Calculations on RhIn2 (space group Fm-3m) with AM05 yield an elastic stiffness coefficient c44 of 32.31 GPa, a Poisson's ratio (Hill) of 0.364, a vL (polycrystal) of 4.101 km/s, a speed of sound (shear waves, polycrystal) of 1.896 km/s and a θD from the mean sound velocity of 231.6 K.

Calculations on Ti5Ni3 (space group P4/mmm, tetragonal) with DFT (PBEsol) yield a cell volume per atom of 13.9 Å³/atom.

When unstrained MoN (P63mc) is measured, the volume is 10.01 Å³/atom (diffraction). With hybrid DFT (HSE06), we obtain for MoN (space group P63/mmc, hexagonal) (+1.6% [1-100] uniaxial strain) a cell volume per atom of 9.9 Å³/atom.

With DFT (PBEsol), we obtain for LiSeO4 (space group P-1, triclinic) a lowest zone-centre optic mode frequency (negative when imaginary) of 91.92 cm-1, a mean high-frequency relative permittivity of 2.983 and a mean long-wavelength refractive index of 1.727.